DFT results

[HISS] Ge1 La1 Mn1 in Pmmn, AFM ↑↓↑↓: largest spin moment on one atom = 4.051 μB; vs measured: Ge1 La1 Mn1 (P4/nmm): ordered moment = 3.58 μB (for Mn, 2 K, neutron powder diffraction)
[r2SCAN] Cs2Li2RhO4 in Immm: largest spin moment on one atom = 0.583 μB
[PBEsol+SOC] MnTiF6 in Fm-3m: largest spin moment on one atom = 4.517 μB, largest orbital moment on one atom, in size = 0.000 μB
[r2SCAN] C6H18Cr2N12 in R-3, +1.6% uniaxial strain along [1-100], other dimensions held: largest spin moment on one atom = 2.701 μB
[MS-B86bl] Br1 Er1 Se1 in Pmmn, in the unit cell of ErSeI: largest spin moment on one atom = 2.784 μB
[PBEsol] Ag2 Fe1 S4 Sn1 in Fmm2, (001) biaxial strain, ε = +1%: largest spin moment on one atom = 3.056 μB, energy relative to the unstrained cell = 0.767 meV/atom, mean in-plane stress, positive in tension = 0.576 GPa
[r2SCAN] Co2P2O7 in C2/m, spins parallel: largest spin moment on one atom = 2.729 μB
[r2SCAN+rVV10] Mn1 O6 Pd1 Pt1 in P-31c, moments aligned ferromagnetically: largest spin moment on one atom = 2.914 μB
[r2SCAN] Cr1 Cs1 S7 Sb2 in C2, ferromagnetic alignment (remark: doubtful: the cell isn't fully relaxed): largest spin moment on one atom = 2.763 μB
[PBEsol] Co1 Fe3 Ir4 in I4/mmm: largest spin moment on one atom = 2.130 μB
[HLE17] Li1 O6 Ru1 Y2 in C2/m: largest spin moment on one atom = 2.108 μB
[rVV10] C32H22CuN8O4S4 in P1: largest spin moment on one atom = 0.341 μB